DFT results

Compound	Space group	Functional	Result	measured
SrCaN	R3m	rev-vdW-DF2	net magnetization 0.0 μ_B/atom	-
BN (boron nitride)	P63/mmc, #194	HSE	mean atomic volume 11 Å³ per atom	volume 9.04 Å³/atom (diffraction)
K2Si4O9 (potassium tetrasilicate)	P63/m, #176	HSE	calculated direct band gap 6.99 eV	-
ordered ThSb0.5P0.5	R-3m, #166	GGA-PBEsol	room-temperature resistivity 31 uOhm cm	-
TlTaBr6	C2/c, #15	r²SCAN+rVV10	ΔEf -1.1 eV atom⁻¹	-
Na2AgPbF5	Cmc21	r²SCAN	ΔEf -2.4 eV atom⁻¹	-
ThGeSe	I4/mmm, #139	GGA-PBEsol	resistivity of a square wire of width 8 nm at room temperature 46.3 uOhm cm	-
La2H5	I41/amd, #141	r²SCAN+rVV10	spin polarization P of the electric current (P < 0 for minority spin) 0.0 %; root-mean-square Fermi speed ⟨v_F²⟩^(1/2) 4.08 10⁵ m/s; ωp,min over all directions 1.88 eV; product of bulk resistivity and electron mean free path 38.9 10⁻¹⁶ Ω m²; (ρλ)_min (best transport axis) 27.3 10⁻¹⁶ Ω m²; ρ0λ along the worst transport axis 49.5 10⁻¹⁶ Ω m²	-